DFT results

- Sr2TiNbO6 [P4/mmm], -3% biaxial strain in the (001) plane: MACE-MPA-0 (machine-learned potential) volume 12.5 Å3/atom
- Hf<sub>6</sub>CN<sub>5</sub> [P-3m1], +1% uniaxial deformation along [1-100]: r2SCAN volume 11.7 Å3/atom
- ZrN [P63/mmc], -0.5% biaxial strain in the (11-20) plane: PBEsol volume 11.7 Å3/atom [expt.: unstrained ZrN (Fm-3m): volume = 11.99 Å³/atom (diffraction)]
- HgPbS<sub>2</sub> [P-6m2]: rev-vdW-DF2 volume 32.5 Å3/atom
- Fe2SeTe [P-6m2]: SevenNet-0 (machine-learned potential) volume 17.4 Å3/atom
- alpha-cesium lead bromide, +1.6% uniaxial deformation along [111]: r2SCAN volume 42.1 Å3/atom [expt.: unstrained CsPbBr3 (Pm-3m): volume = 40.45 Å³/atom (diffraction)]
- ErGa2 [P6/mmm], -1% biaxial strain in the (10-10) plane: PBEsol volume 19.2 Å3/atom [expt.: unstrained ErGa2 (P6/mmm): volume = 20.26 Å³/atom (diffraction)]
- HfSi<sub>3</sub>C<sub>4</sub> [P3m1], at 10 GPa: GFN1-xTB (tight binding) volume 11.9 Å3/atom
- VPt2Si3 [Pmc21]: rev-vdW-DF2 volume 14.5 Å3/atom
- Na<sub>4</sub>RuIrO<sub>6</sub> [C2], at 2 GPa: PBEsol volume 11.0 Å3/atom
- CoNiSi4 [P4/mmm], +1.5% uniaxial strain along [001]: PET-MAD-S 1.6 (machine-learned potential) volume 12.7 Å3/atom
- ordered PtGe<sub>0.375</sub>Si<sub>0.625</sub> [Pm], under biaxial strain of +0.5% in the (001) plane: SevenNet-l3i5 (machine-learned potential) volume 16.1 Å3/atom
- CdGePSb [R3m]: RPBE volume 29.8 Å3/atom
- marcasite-type ruthenium diphosphide: r2SCAN volume 14.6 Å3/atom [expt.: volume = 14.42 Å³/atom (diffraction)]
- GeBiSbTe4 [P2]: LDA volume 31.8 Å3/atom
- titanium dioxide-B: MACE-MPA-0 (machine-learned potential) volume 12.3 Å3/atom [expt.: TiO2 (P42/mnm): volume = 10.41 Å³/atom (diffraction)]
- CsCl-type MnAu, under biaxial strain of -3% in the (111) plane: PBE volume 15.8 Å3/atom
- CaMn2SbBi [P3m1]: PET-OMat-S (machine-learned potential) volume 27.3 Å3/atom
- FeCoMnNi [Pmmm]: PBEsol volume 10.4 Å3/atom
- ordered Mg<sub>0.25</sub>Zn<sub>0.75</sub>Te [Amm2]: r2SCAN volume 29.8 Å3/atom
- Sn3Ge3N8 [Pm], +3% biaxial strain in the (001) plane: PBEsol volume 14.7 Å3/atom
- wurtzite SiGe [P63mc]: PBE volume 22.1 Å3/atom
- CdZnSe2 [P3m1], -0.5% biaxial strain in the (0001) plane: Stillinger-Weber (force field) volume 24.9 Å3/atom
- RuCoSi<sub>2</sub> [P2<sub>1</sub>], under biaxial strain of -4.5% in the (001) plane: PBEsol volume 11.4 Å3/atom